compound	symmetry	system	experiment	functional	remark	result
beta-Si3N4	-	Al_Si defect, 1 in 12	-	PBEsol	-	cell parameter a 7.671 Å; lattice parameter c 2.924 Å; average of the 4 shortest interatomic distances from the doping site 1.833 Å; change in cell volume per atom 1.609 %
GeHfSiO6	P2	-	-	PBEsol	doubtful: it includes the strain energy of another functional's geometry	alloy formation enthalpy from the C222 parent compounds GeSi2O6 and GeHf2O6 -2.833 meV atom⁻¹
BiSbSeTe2	R3m	2D form, 2 layers	-	HSE06	doubtful	conduction band minimum below the vacuum level 4.54 eV
ordered Hf0.5Zr0.5O2	Pmmn	(0 1 0) face, 7.1 Å film	-	LDA	doubtful: it includes the strain energy of another functional's geometry	surface energy per unit area 1.62 J m⁻²
Sb2S3	C2/m	-	Sb2S3 (Pnma): volume = 24.36 Å³/atom (diffraction)	PBE+D3(BJ)	-	cell volume per atom 23.8 Å^3/atom
ordered PdGe0.5Si0.5	P21/m	-	-	PBE	-	minimum interatomic distance 2.449 Å
ordered Ge0.5Si0.5C	R3m	-	-	PBEsol	-	calculated E_g 1.33 eV
1T-PdTe2	-	neutral V_Pd defect, 27-atom cell, Te-rich	-	r²SCAN	-	formation energy 0.60 eV
ordered GaP0.25As0.75	Cm	(0 1 0) face, 8.0 Å film	-	PBEsol	-	conduction band minimum below the vacuum level 4.10 eV
Ti2CN	R-3m	neutral V_N defect, 28-atom cell, from the pure elements	-	LDA	-	formation energy 3.14 eV
delta′-NbN	P63/mmc	(10-10) surface, 7.7 Å film	NbN (phase not stated): work function = 3.92 eV	PBEsol	-	WF 3.65 eV
SnO2	P3221	(0001) face, 12.5 Å film	SnO2 (P42/mnm): ionisation energy = 8.6 eV	HSE06@PBE	-	E_vac − E_VBM 8.63 eV